Within r2SCAN+D3(BJ), Sn2SSe3 (P2/m, No. 10) is found to have a formation enthalpy of -0.5 eV/atom.
A sheet of GeSb2Se4 (R3m, No. 160) (number of layers: 2) was studied in r2SCAN+rVV10 (remark: doubtful), where its workfunction equals 4.5 eV.
A sheet of MoW2Se3Te3 was studied in PBEsol, where its theoretical band gap E_g equals 1.4 eV.
Within HSE06, a (010) slab of Mg5ZnO6 (Cmmm, No. 65) (6.3 Å thin film) is found to have a theoretical smallest valence-to-conduction band gap at the same k-point of 4.751 eV.
A (110) slab of cubic AlP (11.7 Å thin film) was studied in PBE0@PBE, where its theoretical band gap E_g equals 2.6 eV. Measurements on bulk AlP (F-43m) find a band gap of 2.45 eV (300 K, indirect absorption edge).
Within PET-OMAD-S (machine-learned potential), Zn6Te4SSe (P-4m2) is found to have a Hill-averaged shear modulus G_H of 26.05 GPa, a Hill-averaged Young's modulus of 67.43 GPa, an elastic stiffness constant C11 of 98.52 GPa, an elastic stiffness constant C12 of 23.81 GPa, an elastic stiffness constant C13 of 42.60 GPa and an elastic stiffness constant C33 of 76.64 GPa.
Sb at the Se position in In2SeS (P-6m2, No. 187) (12.5% Sb-doped) was studied in PBE+D3(BJ) (remark: doubtful), where its total spin magnetic moment of the cell equals 0.425 μ_B and its largest local magnetic moment (spin contribution) equals 0.090 μ_B.
Within PBE+D2, Si3Ge3N8 (C2, No. 5) is found to have a m_e* of 0.37 m_0.
Sn at the Al position in β-NiAl (1-in-16 replacement) was studied in PBEsol, where its mean density of states in a window of roughly ±0.4 eV centred on E_F equals 0.415 states/eV per atom.
A sheet of Ga2TeSe (P63mc, No. 186) (number of layers: 3) was studied in LDA (remark: doubtful), where its m_e* equals 0.30 m_0.
A (001) slab of rutile SnO2 (4.8 Å thin film) was studied in HSE06@PBE, where its theoretical band gap E_g equals 2.0 eV. As measured, bulk SnO2 (rutile, P42/mnm) has a band gap of 3.5 eV.
A neutral vacancy on the W sublattice (site 1 of 4) in W4Se7Te (Cm, No. 8) (24-atom cell, μ_i = μ_i(pure element)) was studied in PET-OMAD-S+D3(BJ) (machine-learned potential), where its defect formation energy equals 4.5 eV.
In2Ga4P3As3 (P1, No. 1) was studied in r2SCAN, where its theoretical band gap E_g equals 1.1 eV.
A sheet of SbAs3P3I3 was studied in PBE (remark: doubtful), where its workfunction equals 5.0 eV.
Within PBEsol, Ga3Al2PSb4 (Imm2) is found to have a cell parameter a of 4.246 Å, a lattice constant b of 4.251 Å, a unit cell dimension c of 29.86 Å, a volumetric mass density of 4.812 g/cm³, a mean NN distance of 2.577 Å and a shortest interatomic contact of 2.450 Å.
Within r2SCAN, a (100) slab of LaCuOSe (P4/nmm, No. 129) (4.0 Å thin film) is found to have a mean NN distance of 2.341 Å, a film thickness (nucleus to nucleus) of 2.998 Å and a shortest interatomic contact of 2.266 Å.
Within PBEsol, Ge4SSeTe2 (Pm, No. 6) (-1.5% biaxial strain in the (010) plane, indexed on the ordered cell) is found to have a theoretical energy separation between the highest filled and lowest empty states of 0.109 eV.
Within PBEsol, a neutral Nb vacancy in YNbO4 (P21) (24-atom cell) is found to have a total spin magnetic moment of the cell of 1 μ_B and a largest local magnetic moment (spin contribution) of 0.492 μ_B.
Pb at the In position (site 1 of 2) in In2Ga2AlP5 (Cm, No. 8) (1-in-6 replacement) was studied in SevenNet-0 (machine-learned potential), where its ΔE_sub equals 1.2 eV.
A (100) slab of LaBC (I4mm, No. 107) (6.0 Å thin film) was studied in PET-OMAD-S (machine-learned potential), where its surface energy equals 1.1 J/m^2.
Within PBE, P at the N position in hexagonal GaN (1-in-18 replacement) (remark: doubtful: it includes the strain energy of another functional's geometry) is found to have a ΔE_sub of 1.7 eV.
A (010) slab of Ta2O5 (Cmmm, No. 65) (19.3 Å thin film) was studied in HSE06@PBE, where its theoretical band gap E_g equals 2.8 eV. In the lab, bulk Ta2O5 (Amm2) shows a band gap of 4.0 eV (powder, diffuse reflectance).
Within PBE+D3(BJ), I at the Se position (next to 1 Nb and 2 Ti) in TiNbSe2Te2 (Pm, No. 6) (1-in-8 replacement) is found to have a cell parameter a of 6.196 Å, a lattice constant b of 3.574 Å, a unit cell dimension c of 6.407 Å, a mean distance between the dopant and its 3 nearest neighbours of 2.805 Å and an atomic volume change ΔΩ/Ω_0 of 2.543 %.
Within SCAN, a sheet of Bi2OS2 (remark: doubtful: it includes the strain energy of another functional's geometry) is found to have a formation enthalpy of -0.5 eV/atom.